MACE-MPA-0 (machine-learned potential) run on W4Ir3RhNi16 (space group P-43m, #215) finished: heat of formation = -0.09 eV per atom
MEAM (force field) run on MnFe2Ni (space group P3m1) finished: B0 = 167 GPa
PET-OMat-S (machine-learned potential) run on Fe8Pt (space group I4/mmm, #139) finished: elastic stiffness constant C44 = 104.5 GPa, largest normal-mode wavenumber at the simulation cell's Brillouin-zone center = 316.7 cm^-1, Poisson's ratio from the Hill-averaged bulk and shear moduli = 0.293, isotropic aggregate VP = 5.125 km s⁻¹, vt (polycrystal) = 2.771 km s⁻¹, Debye temperature derived from elastic moduli = 399.4 K
DFT (PBEsol) run on Zr4NbPd3 (space group P4/mmm, #123) finished: heat of formation = -0.45 eV per atom
DFT (PBEsol) run on CaY2Au2CuIn3 (space group Amm2), (110) surface, 7.1 Å film finished: work function Φ = 3.37 eV
hybrid DFT (HSE06) run on YNiCuSi2 (space group I-4m2), neutral Cu interstitial, 25-atom cell finished: electronic density of states near the Fermi level (within about 0.4 eV) = 0.272 states/eV per atom
DFT-LDA run on Cd5S3Se2 (space group Immm), (100) surface, 7.7 Å film finished: valence band maximum below the vacuum level = 5.30 eV
DFT (r2SCAN) run on MgZr2N3 (space group Pnma, #62), Mg-site Sn (Sn_{Mg}), 1 in 8 finished: energy of substitution = 4.57 eV
DFT (r2SCAN) run on PdAgZnIn (space group F-43m, #216), Zn-site Au (Au_{Zn}), 1 in 8 finished: cell parameter a = 6.447 Å, ⟨d⟩ from the doped site to its 8 NNs = 2.871 Å, volume change per atom = 0.579 %
PET-MAD-S 1.6 (machine-learned potential) run on LaZnSi (space group I41md, #109) finished: heat of formation = -0.72 eV per atom
optB88-vdW run on RhPt3 (space group I4/mmm, #139), Rh-site Au (Au_{Rh}), 1 in 8 finished: electronic density of states near the Fermi level (within about 0.4 eV) = 1.595 states/eV per atom
r2SCAN+rVV10 run on PtNiS4 (space group P-1, #2) finished: volume per atom = 17.2 Å³ per atom
HISS run on AgCrP2S6 (space group P2/c), Hg substituting for Ag, 1 in 4 (remark: not the ground state) finished: calculated largest energy gap near the Fermi level = 1.510 eV, calculated E_LUMO − E_HOMO = 0.915 eV, net magnetic moment of the simulation cell (spin only) = 11 μ_B, largest atomic spin magnetic moment = 3.001 μ_B; vs experiment: undoped AgCrP2S6 (P2/c): optical gap = 1.32 eV (300 K, absorption onset from transmission and reflection)
hybrid DFT (HSE06) run on MgCd2SSe2 (space group Imm2, #44) finished: heat of formation = -1.00 eV per atom
DFT (PBEsol) run on PtPd8 (space group I4/mmm, #139), neutral B interstitial (B_{i}), 27-atom cell finished: electronic density of states near the Fermi level (within about 0.4 eV) = 1.520 states/eV per atom
DFT (PBEsol) run on NiCu2Zn3 (space group P-3m1, #164) finished: volume per atom = 12.0 Å³ per atom
DFT (PBEsol) run on Mg2Cd6S3Se5 (space group Cm, #8), neutral missing Cd atom (v_{Cd}) (site 3 of 6), 32-atom cell, from the pure elements finished: defect formation enthalpy ΔHf = 3.63 eV
HSE06+D3(BJ) run on HfZr2SSe3Te2 (space group Cm, #8) finished: calculated band gap = 0.35 eV
DFT (r2SCAN) run on CaCoO (space group P42/mmc, #131) finished: magnetic moment = 0.33 μ_B/atom
DFT (r2SCAN) run on LaBiO4 (space group C2/c), (001) surface, 10.3 Å film finished: valence band maximum below the vacuum level = 5.93 eV
hybrid DFT (HSE06) run on InSbTe2 (space group P21/m, #11), two-dimensional (2D) nanosheet, 1 layer (remark: doubtful: it includes the strain energy of another functional's geometry) finished: heat of formation = -0.12 eV per atom
DFT (PBEsol) run on Fe7Co (space group I4/mmm, #139) finished: elastic stiffness constant C13 = 156.5 GPa, elastic stiffness constant C33 = 303.7 GPa, elastic stiffness constant C44 = 123.5 GPa, largest atomic spin magnetic moment = 2.394 μ_B, Poisson's ratio from the Hill-averaged bulk and shear moduli = 0.290, isotropic aggregate VP = 6.306 km s⁻¹
PET-OMat-S+D3(BJ) (machine-learned potential) run on Re2SSe2Te (space group P-1), Cr substituting for Re (next to 3 Re, 1 S, 3 Se and 2 Te), 1 in 12 finished: energy of substitution = -0.40 eV
DFT (r2SCAN) run on La8AsP3Te4 (space group R-3m, #166), neutral interstitial P (P_{i}), 32-atom cell, from the pure elements finished: defect formation enthalpy ΔHf = 1.24 eV